First-principles data

* NaRbTeSe in P3m1: DFT (r2SCAN) reciprocal of the direction-averaged inverse hole effective mass 1.117 m0
* TiIrRh2 in P4/mmm: hybrid DFT (HSE06) cell volume per atom 13.9 Å³ per atom
* MgLa2SiO6 in I4/m, (001) plane strained biaxially by -1.2%: DFT (LDA) calculated direct band gap 3.487 eV
* Zr2AsPTeSe in Cm: DFT (PBEsol) calculated band gap 0.00 eV
* Y3RuZn2 in P4/mmm: DFT (r2SCAN) calculated density 6.384 g/cc, mean NN distance 3.011 Å, lattice constant a 3.496 Å, unit cell dimension c 10.61 Å, mean radius of the first coordination shell around the yttrium site 3.160 Å
* LuMn2Sb2 in P-3m1: DFT (PBEsol) Debye temperature ΘD from the average sound velocity 213.6 K
* Sc3Pt2Zn in P4/mmm: DFT (LDA) formation energy from the elements -0.98 eV atom⁻¹
* ZnTiF6 in Fm-3m: DFT (PBEsol) calculated direct band gap 4.420 eV
* Co5Al3 in Im-3m: DFT (r2SCAN) lattice constant a 5.675 Å, calculated density 6.826 g/cc, mean NN distance 2.457 Å, average distance from Al to its 8 nearest neighbors 2.457 Å
* Pd2Si in P-62m: DFT (r2SCAN) formation energy from the elements -0.69 eV atom⁻¹ [measured: formation enthalpy = -240 kJ/mol (298 K)]
* Sc2Se2Te in Immm, pressure: 4 GPa: DFT (LDA) cell volume per atom 23.1 Å³ per atom
* SrCa2CuN in P4/mmm: hybrid DFT (HSE06) (remark: doubtful: it includes the strain energy of another functional's geometry) formation energy from the elements -0.31 eV atom⁻¹
* SrLa2CSn in P4/mmm: DFT (r2SCAN) average DOS within approximately ±0.4 eV of the Fermi level 0.303 states/eV per atom, highest zone-center phonon frequency of the computed cell 423.5 1/cm
* Rb2NaAlF6 in Fm-3m, using the K2NaAlF6 cell parameters: HSE06@PBE calculated direct band gap 10.02 eV
* CoPdNi2 in R3m, (0001) plane strained biaxially by +2.4%: DFT (r2SCAN) lattice strain Δd/d0 of the (0001) planes -1.813 %
* BeCd2SeTe2 in Imm2: hybrid DFT (HSE06) calculated band gap 1.79 eV
* Co2Si in P-62m: DFT (PBEsol) cell volume per atom 10.9 Å³ per atom [measured: Co2Si (Pnma): volume = 10.89 Å³/atom (diffraction)]
* SiC in P42/mnm, (001) plane strained biaxially by -1.6%: DFT (PBEsol) calculated band gap 1.91 eV [measured: unstrained SiC (phase not stated): band gap = 3.26 eV]
* Ca2MgNP in P4/mmm: DFT (PBEsol) formation energy from the elements -1.01 eV atom⁻¹
* Li5PS in P4/mmm, [001] axis strained uniaxially by -0.8%: DFT (r2SCAN) static dielectric constant ε0 15.0
* Sr2MgCu in P4mm: hybrid DFT (HSE06) (remark: without LO-TO splitting) highest Γ-point phonon frequency 208 1/cm
* MoVTe4 in P-6m2: B3LYP maximum spin magnetic moment on a single atom 1.311 Bohr magnetons
* Li2Ag2TiSe4 in C222: DFT (PBEsol) (remark: doubtful) direction-averaged optical dielectric constant 6.492, orientationally averaged refractive index in the long-wavelength limit 2.548
* AlAsO4 in I41md: DFT (PBEsol) CBM effective mass 0.28 m0
* HgZn3SeTe3 in Amm2: hybrid DFT (HSE06) formation energy from the elements -0.54 eV atom⁻¹
* Cs2PbCl2At2 in I4/mmm, at 6 GPa: BEEF-vdW frequency of the lowest Γ-point optical mode (negative values denote imaginary frequencies) 20.81 1/cm
* WTa3 in Immm: SG4 calculated band gap 0.00 eV
* Y6Zn3AlGa2 in Immm, [001] axis strained uniaxially by +3.6%: hybrid DFT (HSE06) cell volume per atom 23.5 Å³ per atom
* Sr2CaPbTe4 in P2/m: DFT (LDA) (remark: without LO-TO splitting) highest Γ-point phonon frequency 183 1/cm
* Sn3GeS2Se6 in P3m1: DFT (LDA) shear modulus (VRH average) 20.58 GPa, Young's modulus E in the Hill approximation 52.52 GPa, c11 119.8 GPa, c12 38.18 GPa, c13 23.31 GPa, c33 30.19 GPa
* NaIn3Sb2Te2 in P-4m2: r²SCAN+SOC cell volume per atom 37.0 Å³ per atom
* ZrCu4ZnAl2 in P4/mmm: DFT (r2SCAN) formation energy from the elements -0.24 eV atom⁻¹